VF4 (P21/c): theory against experiment

Cohesive energy. Calculations give 4.83 eV/atom with r²SCAN+rVV10 and 4.74 eV/atom with r2SCAN. Experiment gives 4.63 eV per atom (heats of formation).

Volume. Calculations give 13.09 Å³/atom with vdW-DF2, 13.09 Å³/atom with PBE+D3(BJ), 12.05 Å³/atom with r²SCAN+rVV10, 12.77 Å³/atom with r²SCAN+U, 12.06 Å³/atom with r²SCAN+U+rVV10, 12.57 Å³/atom with rVV10, 12.76 Å³/atom with r²SCANh, 12.09 Å³/atom with r²SCAN+D3(BJ) and 12.76 Å³/atom with r2SCAN. In the lab it is 12.83 Å³/atom (diffraction).

Formation energy. Calculations give -3.192 eV/atom with r²SCANh, -2.982 eV/atom with r²SCAN+U+rVV10, -3.083 eV/atom with r²SCAN+D3(BJ), -3.107 eV/atom with r2SCAN, -2.708 eV/atom with PBE+D3(BJ), -2.986 eV/atom with r²SCAN+U and -3.134 eV/atom with r²SCAN+rVV10. Experiment gives -335.4 kcal/mol, or -2.909 eV/atom (formation enthalpy, 298 K) and -1340 kJ/mol, or -2.778 eV/atom (formation enthalpy).

Density. Calculations give 3.3 g/cm³ with r2SCAN, 3.5 g/cm³ with r²SCAN+rVV10, 3.3 g/cm³ with r²SCAN+U, 3.3 g/cm³ with r²SCANh, 3.486 g/cm³ with r²SCAN+D3(BJ) and 3.49 g/cm³ with r²SCAN+U+rVV10. In the lab it is 3.15 g/cm³ (293 K, pyknometry).